HSE06 predicts that ZrGeO4 [I41/a] (under biaxial strain of +1.5% in the (001) plane) has a theoretical direct gap E_g,dir of 5.685 eV.

HSE06 predicts that KGaGe [P63/mmc] has a theoretical direct gap E_g,dir of 0.914 eV.

PBE0 gives AlIn3P3Sb [Pm] (under uniaxial strain of +2.4% in the [100] direction, other dimensions fixed) a theoretical direct gap E_g,dir of 1.348 eV.

MS2 predicts that GeI2 [P3m1] has a theoretical direct gap E_g,dir of 2.193 eV. As measured, GeI2 (P-3m1) has a band gap of 2.59 eV (optical measurement).

HISS predicts that Al7N2P4As [R3m] (with the lattice vectors of Ga7N2P4As) has a theoretical direct gap E_g,dir of 0.953 eV.

DD-r²SCANH predicts that Ti2Si3C5 [P3m1] has a theoretical direct gap E_g,dir of 2.032 eV.

GW (G0W0 from HSE06) gives InAlPAs [Pmm2] a theoretical direct gap E_g,dir of 1.896 eV.

HSE12s gives Li2MgZnAs2 [P-4m2] a theoretical direct gap E_g,dir of 1.796 eV and a harmonic mean of the directional hole effective masses of 0.240 m_e.

TPSSh gives SrHfO3 [R-3] (+1% biaxial strain in the (0001) plane) a theoretical direct gap E_g,dir of 5.614 eV. In the lab, SrHfO3 (Pnma) shows a band gap of 6.1 eV (film, spectroscopic ellipsometry).

HSE06 predicts that rock-salt ScN has a theoretical direct gap E_g,dir of 1.995 eV. In the lab, it shows a smallest direct gap of 2.1 eV (rock-salt).

DD-RSH-CAM predicts that BeS [P-3m1] has a theoretical direct gap E_g,dir of 6.489 eV.

revM06 gives MgSnS2 [P3m1] a theoretical direct gap E_g,dir of 3.525 eV.

HSE12s gives VRuAs [F-43m] a theoretical direct gap E_g,dir of 1.874 eV.

LDA predicts that CaMg5Se6 [C2/m] (under biaxial strain of +1% in the (100) plane) has a theoretical direct gap E_g,dir of 2.031 eV.

SCAN0 predicts that MgHgSe2 [I-42d] has a theoretical direct gap E_g,dir of 2.423 eV.

HSE06 predicts that Ca4PbTe5 [I4/mmm] (at 1 GPa) has a theoretical direct gap E_g,dir of 1.693 eV.